DFT results

formula  symmetry  case  theory  volume [Å³/atom]  experiment
ilmenite CoMnO3  -  -  PET-OMat-S (machine-learned potential)  10  -
MoN2Zr  P-6m2, No. 187  -  PBEsol  11  -
C2HfZr  R-3m, No. 166  (11-20) in-plane biaxial strain of +0.8%  PBEsol  13  -
L12 Ag3In  -  (110) in-plane biaxial strain of +1.5%  PBEsol  18  unstrained Ag3In (Pm-3m): volume = 17.79 Å³/atom (diffraction)
B3FeO7Sr  Cmme, No. 67  -  PBE+U  9  -
NiMnV2O7  C2  -  PBEsol  12  -
AsIn4Sb3  P-4m2, No. 115  -  PBE+D3(BJ)  34  -
V2CN  P4/mmm  -  PET-OMat-S (machine-learned potential)  9  -
LaNbO6Sr2  P4/mmm, No. 123  -  PBE  16  -
AlGaIn2N4  Pm, No. 6  -  PBEsol  13  -
NbW3CrN5  P3m1  -  PBE  10  -
AgH4Na3O4  Cm, No. 8  -2.25% uniaxial strain parallel to [010]  PBEsol  10  -
Ga3InSe4  Cm, No. 8  +1.5% uniaxial strain parallel to [100]  PBE+D3(BJ)  26  -
Ge2NiSi2Zr  F222, No. 22  -  MACE-MPA-0 (machine-learned potential)  16  -
Na2NbSe6Ta  R3, No. 146  -  PBE  25  -
ST12 Ge  -  -  GFN1-xTB (tight binding)  22  volume = 20.45 Å³/atom (diffraction)
Ba2CoCuO6  P-3m1, No. 164  -1.5% uniaxial strain parallel to [0001]  CHGNet 0.3.0 (machine-learned potential)  14  -
IrPtS2Te2  Cm, No. 8  (001) in-plane biaxial strain of -0.75%  PBE+D3(BJ)  20  -
Sn2Ge5Se7  C2/m  -2% uniaxial strain along [001]  PBEsol  23  -
Sn8C7Ge  P3m1  +1.6% biaxial strain in the (0001) plane  rev-vdW-DF2  18  -
S5Se3W4  Cm, No. 8  Cm atomic arrangement with 35% mixed pairs  MACE-MPA-0+D3(BJ) (machine-learned potential)  19  -
MoO6W  Pmm2, No. 25  -  PBEsol  14  -
In2PSb  R3m, No. 160  P = 8 GPa  MACE-MPA-0 (machine-learned potential)  27  -
Be3Gd2Sb3Zn3  P-62m, No. 189  -  PBE+U  20  -